{"formula": "AlSi₂HS", "sg": "#156", "xc": "rev-vdW-DF2", "remark": "doubtful", "electron effective mass [m₀]": 0.54}
{"formula": "scheelite WCaO₄", "case": "[001] axis strained uniaxially by +3%", "xc": "SevenNet-l3i5 (machine-learned potential)", "V/N [Å^3/atom]": 14, "measured": "unstrained WCaO4 (I41/a): volume 13.02 Å³/atom (298 K, diffraction)"}